{"compound": "monoclinic PdRuCo8", "space_group": "#10", "system": "(1,1) superlattice", "method": "optB86b-vdW", "average DOS within approximately ±0.4 eV of the Fermi level [states/eV per atom]": 1.299, "spin polarization ratio near the Fermi energy [%]": -36.64, "highest spin magnetic moment among all atomic sites [μB]": 1.694}
{"compound": "orthorhombic Fe2PtB3", "space_group": "#63", "method": "DFT (PBE)", "remark": "not the ground state", "cell volume per atom [Å3/atom]": 8.9}
{"compound": "monoclinic ordered In0.5Ga0.25Al0.25Sb", "space_group": "#6", "method": "DFT (PBE)", "average nearest-neighbor distance around Sb (CN = 4) [Å]": 2.786}
{"compound": "ordered In0.5Ga0.5Se", "system": "2D form, double layer, 180° relative rotation, Se facing a hollow of the other layer", "method": "r2SCAN+D3(BJ)", "remark": "doubtful", "EA [eV]": 4.22}
{"compound": "PdPtSi2", "space_group": "P21/m", "system": "1 + 1 superlattice", "method": "rSCAN", "remark": "doubtful: the average over energy may be far from the value at the Fermi level itself, and can even change the other way", "average DOS within approximately ±0.4 eV of the Fermi level [states/eV per atom]": 0.230}
{"compound": "TaSTe", "system": "2D form, bilayer, parallel stacking, S over Ta", "method": "DFT-LDA", "average DOS within approximately ±0.2 eV of the Fermi level [states/eV per atom]": 0.694}
{"compound": "rhombohedral CsLuSe2", "space_group": "#166", "method": "LAK", "conduction-band effective mass [m₀]": 0.45}
{"compound": "rhombohedral ordered NiSe0.5S0.5", "space_group": "#160", "system": "(1,1) superlattice", "method": "WC", "calculated band-gap energy [eV]": 0.00}
{"compound": "trigonal IrPt", "space_group": "#164", "system": "(4,4) superlattice", "method": "rev-vdW-DF2", "calculated band-gap energy [eV]": 0.00}
{"compound": "beta-SrSi2", "method": "PET-OMat-S (machine-learned potential)", "cell volume per atom [Å3/atom]": 23.0, "expt.": "volume 22.63 Å³/atom (diffraction)"}
{"compound": "hexagonal ScNb", "space_group": "#187", "system": "(1,1) superlattice", "method": "DFT (PBE)", "average DOS within approximately ±0.4 eV of the Fermi level [states/eV per atom]": 1.247}
{"compound": "Ba2TaSnO6", "space_group": "P4/mmm", "method": "MACE-MPA-0 (machine-learned potential)", "formation energy from the elements [eV/atom]": -2.70}
{"compound": "tetragonal La2MnCoSi2", "space_group": "#115", "method": "BLYP", "remark": "doubtful: the average over energy may be far from the value at the Fermi level itself, and can even change the other way", "average DOS within approximately ±0.4 eV of the Fermi level [states/eV per atom]": 0.837}
{"compound": "InGaS2", "system": "sheet, two layers, turned 180°, S over In", "method": "PBE+D3(BJ)", "remark": "doubtful", "E_vac − E_VBM [eV]": 6.37}
{"compound": "hexagonal CsTaSe3", "space_group": "#186", "method": "r2SCAN meta-GGA", "mass per unit volume [g/cm3]": 5.777, "mean nearest-neighbour distance [Å]": 2.728, "lattice parameter a [Å]": 7.689, "c [Å]": 6.183, "average nearest-neighbor distance around Se (CN = 2) [Å]": 2.614}
{"compound": "rhombohedral AgNbO3", "space_group": "#167", "method": "DFT (PBEsol)", "cell volume per atom [Å3/atom]": 11.9, "expt.": "AgNbO3 (Pbcm): volume 12.15 Å³/atom (292 K, diffraction)"}